DFT results

At the LDA level, monoclinic ZnTiWO6 in Cm, #8 (+1% uniaxial strain along [100]) shows a calculated band gap of 2.61 eV. According to r2SCANh, CsCl-type CsI has a calculated band gap of 5.15 eV. In experiments on it, the band gap is 6.2 eV. According to TPSS, Na4CaCS in P-6m2 (+4.5% shear strain between [11-20] and [0001]) has a calculated band gap of 0.00 eV. According to HSE06@PBE, trigonal ordered Ga0.5Al0.5N in P3m1, #156 (+0.75% biaxial strain in the (0001) plane) has a calculated band gap of 3.92 eV. According to LDA, AuCu3-type MgPd3 has a calculated band gap of 0.00 eV. At the PBE level, tetragonal RbNaLi2Cl6 in P4/mmm, #123 (at 4.5 GPa) shows a calculated band gap of 0.00 eV. According to AM05, trigonal Be2TaScSi2 in P-3m1, #164 (at 4 GPa) has a calculated band gap of 0.00 eV. According to AM05, tetragonal LaMn2Ge2 in I4/mmm, #139 has a calculated band gap of 0.00 eV. According to LDA, orthorhombic BiSbO4 in Cmmm, #65 (-1.6% biaxial strain in the (001) plane) has a calculated band gap of 0.49 eV. According to HSE06, trigonal ordered Sn0.25Si0.25Ge0.5 in P3m1, #156 (+1.5% biaxial strain in the (0001) plane) (remark: doubtful: the step to a band edge, which was taken from another method's bands, may not hold here) has a calculated band gap of 0.00 eV. According to GW (G0W0 from PBE), rhombohedral C in R-3, #148 has a calculated band gap of 4.56 eV. In experiments on C (diamond, Fd-3m), the band gap is 5.5 eV (298 K). According to PBEsol, trigonal ordered Cd0.5Zn0.5Te in P3m1, #156 has a calculated band gap of 0.70 eV. According to HSE06@PBE, trigonal ordered Cd0.5Zn0.5Se in P3m1, #156 (on the lattice of CdZnS2) has a calculated band gap of 1.89 eV. As measured, unstrained Cd0.5Zn0.5Se (alloy, F-43m) has a band gap of 2.1 eV (experimental value quoted from Adachi's 2009 compilation). At the PBEsol level, tetragonal SrCaZr2O6 in I-42m, #121 (on the lattice of SrCaTi2O6) shows a calculated band gap of 4.09 eV. At the revTPSS level, A15 Mo3Al in Pm-3n, #223 (+2.4% biaxial strain in the (001) plane) shows a calculated band gap of 0.00 eV. In the lab, unstrained Mo3Al (Pm-3n) shows a band gap of 0 eV (a metal, no gap). According to HSE06@PBE, W2SSe2Te in Cm (+2.4% shear strain between [001] and [010]) has a calculated band gap of 1.25 eV.